lutetium arsenate (LuAsO4) (I41/amd); LDA; volume per atom: 12.3 Å³ per atom; vs measured: volume = 12.53 Å³/atom (diffraction)
ZrTiPt (P4/nmm); HSE03; volume per atom: 17.9 Å³ per atom
NS2O (P-1); PET-OMAD-S+D3(BJ) (machine-learned potential); volume per atom: 16.9 Å³ per atom
V5Mo2 (I4/mmm), under 2.5 GPa; GGA-PBEsol; volume per atom: 13.4 Å³ per atom
WMo3Se8 (P-6m2), -1.5% [11-20] uniaxial strain; GFN1-xTB (tight binding) (remark: doubtful: it relaxed to a cell whose proportions differ from the given one's by over 8%); volume per atom: 19.5 Å³ per atom
LiTaN2 (I-42d); GGA-PBEsol; volume per atom: 13.0 Å³ per atom
SrCaNCl (R-3m); SCAN+rVV10; volume per atom: 20.6 Å³ per atom
Ba2SrPbSe4 (P2/m); vdW-DF3-opt1; volume per atom: 32.3 Å³ per atom
LaPd4Ag2 (I4/mmm); PET-OMAD-S (machine-learned potential); volume per atom: 17.8 Å³ per atom
TlSe-type InGaSe2; MS2; volume per atom: 25.2 Å³ per atom
barium disilicide (BaSi2) (P4332), biaxially strained by +2% in the (111) plane; LDA; volume per atom: 24.8 Å³ per atom; vs measured: unstrained BaSi2 (P-3m1): volume = 25.20 Å³/atom (diffraction)
LiPbSeI (R3m); rMS-RPBEl; volume per atom: 29.9 Å³ per atom
Ti3MoSi2Ge2 (Pmm2); PET-OMAD-S (machine-learned potential); volume per atom: 15.0 Å³ per atom
CaAg4P2 (Cmmm), biaxially strained by +1.6% in the (001) plane; r²SCAN; volume per atom: 18.6 Å³ per atom
fluorite-type Al2Cu; PET-OMAD-S (machine-learned potential); volume per atom: 15.7 Å³ per atom; vs measured: Al2Cu (I4/mcm): volume = 14.96 Å³/atom (diffraction)
LaRhH6 (R-3m); GGA-PBEsol; volume per atom: 8.8 Å³ per atom
cesium tellurate (Cs2TeO4) (I4/mmm); r²SCAN; volume per atom: 18.2 Å³ per atom
RuRh3 (P63/mmc); GGA-PBEsol; volume per atom: 13.5 Å³ per atom
NbTi3C2Si2 (Pmm2); HSE; volume per atom: 13.7 Å³ per atom
SrMg2Au (Cmcm); vdW-DF3-opt2; volume per atom: 25.6 Å³ per atom
Sc4As3Te (Cmmm); GGA-PBEsol; volume per atom: 20.9 Å³ per atom
L10 IrMn (P4/mmm), +0.75% uniaxial strain along [001]; HSE; volume per atom: 14.5 Å³ per atom; vs measured: unstrained IrMn (P4/mmm): volume = 13.53 Å³/atom (diffraction)
Mg3Ag2Zn (Cmmm); GGA-PBEsol; volume per atom: 17.5 Å³ per atom
Y2ScAlO6 (C2/m); HSE; volume per atom: 11.2 Å³ per atom
Sr2CdI6 (P-31m), at 3 GPa; rVV10; volume per atom: 37.3 Å³ per atom
PtNiB2 (Pmn21); optB86b-vdW; volume per atom: 9.7 Å³ per atom
SrAuSb (P-6m2); HSE; volume per atom: 28.7 Å³ per atom; vs measured: SrAuSb (P63/mmc): volume = 27.40 Å³/atom (diffraction)
Ni6Ge2Si (P-62m), biaxially strained by +1% in the (0001) plane; PET-OMat-S (machine-learned potential); volume per atom: 11.7 Å³ per atom
Zr2CoIr3In2 (C222); HSEsol; volume per atom: 16.2 Å³ per atom
InGaAl2N4 (R-3m), -1% [0001] uniaxial strain; GGA-PBEsol; volume per atom: 9.6 Å³ per atom
Ca4Ga2Al (R-3m); LDA; volume per atom: 25.8 Å³ per atom
MnNbAl (P63/mmc); GGA-PBEsol; volume per atom: 14.7 Å³ per atom